Computed values

formula  symmetry  case  method  volume [Å³/atom]  experiment
3C-germanium carbide  -  -2% biaxial strain in the (001) plane  PBEsol  11.6  -
BeCdNF  P3m1  at 5 GPa  PW91  13.6  -
ordered PbS0.875Se0.125  No. 42  -  rev-vdW-DF2  26.3  -
WSnTe4  P3m1  -  optB88-vdW  31.2  -
rhombohedral perovskite lanthanum cobalt oxide  -  -  MACE-MPA-0 (machine-learned potential)  12.0  LaCoO3 (Pm-3m): volume 11.15 Å³/atom (diffraction)
lithium manganese(III) oxide (LiMnO2)  No. 70  -0.75% biaxial strain in the (001) plane  SevenNet-0 (machine-learned potential)  9.7  unstrained LiMnO2 (Pmmn): volume 9.26 Å³/atom (diffraction)
CsCaMnF6  Imma  -  PBE+U  18.7  -
CaAl2Si2  No. 99  -  PET-OMat-S (machine-learned potential)  23.9  CaAl2Si2 (P-3m1): volume 21.11 Å³/atom (diffraction)
VW3MoC4N  No. 8  +1.5% uniaxial strain along [100]  MACE-MPA-0 (machine-learned potential)  10.1  -
ScAg2Al  No. 225  -  PBE  18.1  volume 17.68 Å³/atom (diffraction)
ordered Hf0.5Zr0.5Br1.5Cl1.5  No. 157  at 2 GPa  PBE+D3(BJ)  25.8  -
titanium orthosilicate (TiSiO4)  No. 5  -  rigid-ion Morse (force field)  18.2  -